Calculated properties

We ran r2SCAN on Hf3TaAl2C2 (P3m1) and found that its density of states within about 0.4 eV of the Fermi level is 0.291 states/eV per atom. In the lab, unstrained PbO (P4/nmm) shows a volume of 19.64 Å³/atom (2 K, diffraction). When alpha-lead monoxide (P4/nmm) (-1% uniaxial strain along [110]) is calculated with rVV10, the volume is 20.7 Å³/atom. We ran TASK on C4H4N8 (P21/c) (at 4 GPa) and found that its calculated smallest direct gap is 2.564 eV. We ran HSEsol on Ba2Mg4Au2ZnCd (P4mm) and found that its calculated band gap is 0.00 eV. We ran PET-MAD-S 1.6+D3(BJ) (machine-learned potential) on MgHg2ZnTe4 (R3m) (R3m order with 30% unlike pairs) and found that its energy relative to the R3m order with 40% unlike pairs is 0.658 meV/atom. When Zr4CrMn3 (P4/mmm) is calculated with PET-OMat-S (machine-learned potential), the bulk modulus is 122 GPa. When SrRuAl2 (Cmcm) is calculated with HSE06, the density of states within about 0.2 eV of the Fermi level is 0.609 states/eV per atom. We ran SevenNet-0 (machine-learned potential) on Tl2LiTiCl6 (P-3m1) and found that its shear modulus (Hill average) is 4.70 GPa, its Young's modulus (Hill average) is 12.30 GPa, its elastic constant C11 is 19.49 GPa, its elastic constant C12 is 7.91 GPa, its elastic constant C13 is 3.54 GPa and its elastic constant C33 is 27.11 GPa. When Mn5CuGe2 (Amm2) (-3% uniaxial strain along [010], other dimensions held) is calculated with PBEsol, the magnetic moment is 0.99 μB/atom. We ran r2SCAN on Cu2In2SiGeSe8 (C2) and found that its electron effective mass is 0.18 m_e. We ran PBEsol+U on LiSmS2 (R-3m) and found that its density of states within about 0.2 eV of the Fermi level is 0.988 states/eV per atom, its mean Fermi velocity is 1.370 10⁵ m/s, its spin polarisation near the Fermi level is 87.99 % and its largest spin moment on one atom is 5.249 μB. When Cd2Pb4I11Br (Pm) (on the lattice of Sr2Pb4I11Br) is calculated with DD-r2SCANH+SOC, the calculated band gap is 2.68 eV. When TaAu3 (I4/mmm) is calculated with PET-OMAD-S (machine-learned potential), the shear modulus (Hill average) is 45.92 GPa, the Young's modulus (Hill average) is 128.0 GPa, the elastic constant C11 is 263.9 GPa, the elastic constant C12 is 143.7 GPa, the elastic constant C13 is 195.8 GPa and the elastic constant C33 is 218.2 GPa. We ran EAM (force field) on MoCu3 (P6_3/mmc) (remark: doubtful) and found that its energy relative to the Pmmn structure is 52.96 meV/atom. When RuCo2Ni2Si10 (R3m) (-1.2% biaxial strain in the (0001) plane) is calculated with HSE06, the density of states within about 0.4 eV of the Fermi level is 0.198 states/eV per atom. We ran rVV10 on C6H6N2O2 (Pna21) (at 2 GPa) (remark: doubtful: two programs disagree under rVV10) and found that its electron effective mass is 2.69 m_e. When SrBF5 (Pmn21) is calculated with WC, the formation energy is -3.48 eV/atom. When MnCu14Sn (P4/mmm) is calculated with MACE-MPA-0 (machine-learned potential) (remark: without LO-TO splitting), the highest zone-center phonon is 235 cm-1. We ran PBEsol+SOC on MoAl2SbO8 (Cmmm) (remark: not the ground state) and found that its magnetic moment is 0.08 μB/atom. When VNiGa (P6_3/mmc) is calculated with PBEsol, the density of states within about 0.2 eV of the Fermi level is 0.973 states/eV per atom, the shear modulus (Hill average) is 81.00 GPa, the Young's modulus (Hill average) is 212.6 GPa, the elastic constant C11 is 338.9 GPa, the elastic constant C12 is 146.0 GPa and the elastic constant C13 is 112.1 GPa. When LaSH (P-6m2) is calculated with PET-OMAD-S (machine-learned potential), the volume is 17.8 Å³/atom. We ran r2SCAN+rVV10 on Cr6RuPd (Pm-3) and found that its calculated band gap is 0.00 eV. We ran PBEsol on Cd4Mg3ZnS2Te6 (Cm) (+3% shear strain between [010] and [100]) and found that its electron effective mass is 0.12 m_e. When HgCdTe2 (P6_3mc) is calculated with PET-OMAD-S (machine-learned potential), the elastic constant C44 is 8.74 GPa, the Poisson's ratio (Hill average) is 0.379, the longitudinal speed of sound in a polycrystal is 2.762 km/s, the transverse speed of sound in a polycrystal is 1.219 km/s and the elastic Debye temperature is 125.9 K.